## anatase (TiO2), at 2 GPa
PBEsol results
volume: 11.2 Å³/atom
observed: TiO2 (I41/amd) at ambient pressure: volume = 11.17 Å³/atom (diffraction)

## AlTaSe2Te2, nanosheet
PBE results
DOS near E_F (about ±0.2 eV): 0.307 states/eV per atom

## La2ScAlO6 (I4/m), +1% uniaxial strain along [100]
MACE-MPA-0+D3(BJ) (machine-learned potential) results
volume: 12.0 Å³/atom

## HfCoGa5 (P4/mmm), +1% biaxial strain in the (001) plane, other dimensions held
PBE results
DOS near E_F (about ±0.2 eV): 0.383 states/eV per atom
strain energy E_s: 2.339 meV/atom
average of the two in-plane principal stresses (tension taken as positive): 2.326 GPa

## W3O5Se4 (Amm2)
PBE results
remark: doubtful: it includes the strain energy of another functional's geometry
ΔE_f: -1.06 eV atom⁻¹

## TlInI2 (P4/mmm)
PBEsol results
remark: without LO-TO splitting
highest Γ-point phonon frequency: 83 cm-1

## ordered Cd0.4Zn0.6Se0.2Te0.8 (R3m), at 2 GPa
PET-MAD-S 1.6+D3(BJ) (machine-learned potential) results
volume: 28.2 Å³/atom

## Cd2TiSnO6 (R3), -2% biaxial strain in the (0001) plane
PBEsol results
length of lattice vector a: 5.273 Å
lattice constant c: 15.22 Å
density: 6.627 g/cm3
⟨d_NN⟩: 2.010 Å
d_min(Ti–first shell): 1.898 Å
d_max from Ti to its first coordination shell: 2.052 Å

## enargite-type Cu3PS4
PBEsol results
ΔE_f: -0.33 eV atom⁻¹

## wurtzite ZnSe, +2.4% biaxial strain in the (10-10) plane
PBE results
lattice constant c: 6.811 Å
density: 4.925 g/cm3
⟨d_NN⟩: 2.489 Å
d_min(Se–first shell): 2.489 Å
d_max from Se to its first coordination shell: 2.531 Å
perpendicular strain ε_⊥ along the (10-10) normal: -1.758 %
observed: unstrained ZnSe (wurtzite, P63mc): a = 3.996, c = 6.55 Å, density = 5.266 g/cm³

## SiO2 (P6222), -0.75% biaxial strain in the (10-10) plane
PBE+D3(BJ) results
strain energy E_s: 1.125 meV/atom
average of the two in-plane principal stresses (tension taken as positive): -1.549 GPa

## Ce2NiZrO6 (Fm-3m)
LDA+U results
remark: doubtful
volume: 12.3 Å³/atom

## Pb2CdSe3 (P-3m1)
PBE results
volume: 27.8 Å³/atom

## MgFe6O8 (Fm-3m)
PBE+U results
magnetization M: 1.47 μ_B/atom

## Heusler YCu2In (Fm-3m)
r2SCAN results
elastic stiffness constant C44: 47.08 GPa
ν_H: 0.307
longitudinal wave velocity of the polycrystalline aggregate: 4.421 km/s
transverse sound velocity v_t of the polycrystalline aggregate: 2.333 km/s
Debye temperature Θ_D from the average sound velocity: 296.7 K

## Co3Pt4Sn4 (P3m1)
PBEsol results
ΔE_f: -0.18 eV atom⁻¹